Computed values

Task: estimate the PBEsol result for Pb3SnSe2Te2 in R3m.
Answer: bulk modulus 49 GPa

Q: What does HISS give for MgHgTe2 in Pmn21?
A: The theoretical energy band gap is 1.47 eV.

Task: estimate the HSEsol result for Ti3Pt4 in I4/mmm (+0.8% uniaxial strain along [100]).
Answer: V/N 15.5 Å3/atom

Task: estimate the SCAN+rVV10 result for L12 CrPd3 in Pm-3m (remark: not the ground state).
Answer: magnetization M 0.78 μ_B/atom

Q: What does rev-vdW-DF2 give for AlSe in R3m (remark: without LO-TO splitting)?
A: The highest-frequency Γ mode without LO–TO splitting is 450 1/cm.

Task: estimate the HSE06 result for Na2PbI4 in Cmmm (+1.2% biaxial strain in the (001) plane).
Answer: theoretical minimum vertical band gap 3.820 eV

Q: What does HSE12 give for BeCdSe2 in Cm (at 1 GPa)?
A: The theoretical energy band gap is 2.82 eV.

Task: estimate the SCAN result for MgLaAl2 in P4/mmm.
Answer: formation enthalpy -0.25 eV per atom

Q: What does SevenNet-l3i5 (machine-learned potential) give for W3Fe in Fm-3m (remark: not the ground state)?
A: The lowest Γ-point phonon frequency excluding acoustic modes (imaginary reported as negative) is 23.39 1/cm.

Q: What does r²SCAN+SOC give for MgAuPtAl in F-43m (on the lattice of MgRhPtAl)?
A: The DOS near E_F (about ±0.2 eV) is 0.259 states/eV per atom and the mean magnitude of the group velocity on the Fermi surface is 11.78 10⁵ m/s.

Task: estimate the rev-vdW-DF2 result for Se2S in C2.
Answer: theoretical minimum vertical band gap 1.040 eV

Q: What does r²SCAN give for ordered BaSrTiTe3.5Se0.5 in P1?
A: The V/N is 36.7 Å3/atom.

Task: estimate the r²SCAN result for MgLuPdAg in F-43m.
Answer: ρ_calc 8.979 g cm⁻³, average nearest-neighbor distance ⟨d_NN⟩ 2.918 angstrom, length of lattice vector a 6.738 angstrom and mean bond length between the Lu site and its 14 nearest neighbours 3.111 angstrom

Q: What does WC give for CsInS2 in I-4m2?
A: The lowest Γ-point phonon frequency excluding acoustic modes (imaginary reported as negative) is 61.39 1/cm.

Q: What does r²SCAN give for Pd2B in Pnnm?
A: The length of lattice vector a is 4.708 angstrom, the lattice parameter b is 5.139 angstrom, the unit cell dimension c is 3.147 angstrom, the ρ_calc is 9.754 g cm⁻³, the average nearest-neighbor distance ⟨d_NN⟩ is 2.110 angstrom and the average distance d_avg from Pd to the 3 nearest atoms is 2.118 angstrom.
As measured, Pd2B (Pnnm) has a = 4.692, b = 5.127, c = 3.11 Å (diffraction, on the paper's own axes) and a density of 9.93 g/cm³ (orthorhombic, theoretical density).

Task: estimate the PET-OMat-S (machine-learned potential) result for VZn7 in Fm-3m.
Answer: lowest Γ-point phonon frequency excluding acoustic modes (imaginary reported as negative) 20.62 1/cm